## FeCoPtNi [Pmmm]
PET-OMat-S (machine-learned potential) results
modulus of rigidity (Hill average): 96.43 GPa
polycrystalline Young's modulus (Hill): 245.1 GPa

## AsB3O6 [C2], +2% uniaxial strain along [001]
r2SCAN results
maximum distance from As to its first-shell neighbors: 1.768 Å
mean transverse strain ε_trans: -0.037 %

## TlLaTa2O7 [P4/mmm]
PBE results
remark: doubtful: it includes the strain energy of another functional's geometry
formation energy: -2.8 eV per atom

## ZrAgGe [I4/mmm]
PET-OMat-S (machine-learned potential) results
remark: without LO-TO splitting
maximum zone-center phonon frequency (no LO-TO splitting): 211 cm^-1

## GaAlNAs [P3m1]
PET-OMAD-S (machine-learned potential) results
remark: without LO-TO splitting
maximum zone-center phonon frequency (no LO-TO splitting): 508 cm^-1

## GaAl2As3 [Imm2], pressure: 3 GPa
LDA results
cell volume per atom: 22 A^3/atom

## ScSe [Fm-3m], on the lattice of ScS
PBE results
remark: without LO-TO splitting
maximum zone-center phonon frequency (no LO-TO splitting): 302 cm^-1

## RhCo [P3m1], (0001) biaxial strain, ε∥ = +2.4%, ε⊥ = 0
rSCAN results
net magnetic moment μ: 1.3 μ_B/atom

## BST50 [Amm2]
GW (G0W0 from PBE) results
calculated direct band gap: 3.514 eV
experimental value: BaSrTi2O6 (alloy, Pm-3m): smallest direct gap 3.96 eV (film, optical transmittance)

## InGaPAs [I212121], -1.5% uniaxial strain along [010]
PBEsol results
hole effective mass (harmonic mean over directions): 0.072 m_0
strain energy per atom: 1.131 meV per atom
σ (uniaxial, tension positive): -0.959 GPa

## Mo2ZrSi2 [I4/mmm]
PBEsol results
formation energy: -0.4 eV per atom

## TiNbCo6 [P4/mmm], +1.5% biaxial strain in the (001) plane, other dimensions held
r2SCAN results
mean nearest-neighbour (NN) spacing: 2.535 Å
min. Nb–1NN distance: 2.560 Å
maximum distance from Nb to its first-shell neighbors: 2.565 Å

## SrBaHf2O6 [Cmmm], on the lattice of SrBaTi2O6
PBE results
remark: without LO-TO splitting
maximum zone-center phonon frequency (no LO-TO splitting): 958 cm^-1

## GeSi2O6 [C222], +1% (010) biaxial strain
SevenNet-l3i5 (machine-learned potential) results
cell volume per atom: 15 A^3/atom

## Ga2AlP3 [P3m1]
HSE06@PBE results
calculated direct band gap: 2.950 eV

## InGaSe2 [R3m], (0001) biaxial strain, ε∥ = +3%, ε⊥ = 0
PET-OMat-S+D3(BJ) (machine-learned potential) results
strain energy per atom: 13.79 meV per atom
mean in-plane stress (negative in compression): 2.573 GPa

## cadmium aluminate [Pnma]
PBE results
hole effective mass (harmonic mean over directions): 2.962 m_0

## Hg3S2Se [P3m1]
Stillinger-Weber (force field) results
lowest Γ-point phonon frequency excluding acoustic modes (imaginary reported as negative): 24.52 cm^-1

## LiNbO3-type lithium tantalate
r2SCAN results
modulus of rigidity (Hill average): 93.12 GPa
polycrystalline Young's modulus (Hill): 226.8 GPa
elastic stiffness coefficient c11: 241.9 GPa
elastic stiffness coefficient c12: 53.29 GPa
elastic stiffness coefficient c13: 84.89 GPa
elastic stiffness coefficient c33: 285.4 GPa
experimental value: shear modulus 92.02 GPa (trigonal, 298 K, Hill average of measured adiabatic single-crystal elastic constants), Young's modulus 200 GPa (approximate value), C11 228 GPa (single crystal, 298 K, constant electric field), C12 47 GPa (single crystal, 298 K, constant field), C13 83.6 GPa (at constant electric field, at about 296 K, from ultrasonic velocities, on a single crystal), C33 276 GPa (298 K)

## K4CuAgP2 [C2/m]
PBE results
hole effective mass (harmonic mean over directions): 1.959 m_0

## Na3AgS2 [Ibam]
PBEsol results
maximum distance from S to its first-shell neighbors: 2.357 Å

## Ba2ZrSnO6 [P4/mmm]
SevenNet-l3i5 (machine-learned potential) results
cell volume per atom: 15 A^3/atom

## iron selenide, two-dimensional (2D) nanosheet, in-plane εxx = εyy = +2%
PBEsol results
remark: doubtful
near-Fermi-level density of states (DOS, window half-width ≈ 0.2 eV): 0.636 states/eV per atom
strain energy per atom: 6.999 meV per atom
mean normal membrane stress (tension positive): 1.630 N/m

## Al2PAs [R3m]
MACE-MPA-0+D3(BJ) (machine-learned potential) results
modulus of rigidity (Hill average): 38.14 GPa
polycrystalline Young's modulus (Hill): 101.1 GPa
elastic stiffness coefficient c11: 156.3 GPa
elastic stiffness coefficient c12: 69.63 GPa
elastic stiffness coefficient c13: 61.28 GPa
elastic stiffness coefficient c33: 168.4 GPa

## SiGe [C2/m], (100) biaxial strain, ε∥ = +1.5%, ε⊥ = 0
GFN1-xTB (tight binding) results
remark: doubtful
electron band mass: 0.32 m_0

## Al4PAs2Sb [Pmm2]
PBEsol results
hole effective mass (harmonic mean over directions): 0.345 m_0
modulus of rigidity (Hill average): 37.61 GPa
polycrystalline Young's modulus (Hill): 95.63 GPa
ν_VRH: 0.271
Vickers hardness (empirical model): 5.679 GPa

## Cs2InBiF6 [Fm-3m]
WC results
hole effective mass (harmonic mean over directions): 0.312 m_0

## Cd7ZnS4Te4 [R3m], +1% [0001] uniaxial strain
PBEsol results
mean transverse strain ε_trans: -0.325 %

## Zn5MnSe2Te4 [Cm]
PBE results
mass density: 5.235 g/cc
mean nearest-neighbour (NN) spacing: 2.562 Å
cell parameter a: 7.396 Å
lattice parameter b: 12.80 Å
lattice constant c: 7.038 Å
conventional unit cell angle β: 90.15 deg

## GaIn5N6 [P3m1], +1.5% (11-20) biaxial strain
GFN1-xTB (tight binding) results
strain energy per atom: 3.085 meV per atom
mean in-plane stress (negative in compression): 1.976 GPa

## Cd2MgSe3 [P3m1], +4.5% [1-100] uniaxial strain
r2SCAN0 results
remark: doubtful: it includes the strain energy of another functional's geometry
strain energy per atom: 7.079 meV per atom

## Cs2AuInI6 [Pmn21]
MACE-MPA-0 (machine-learned potential) results
remark: without LO-TO splitting
maximum zone-center phonon frequency (no LO-TO splitting): 175 cm^-1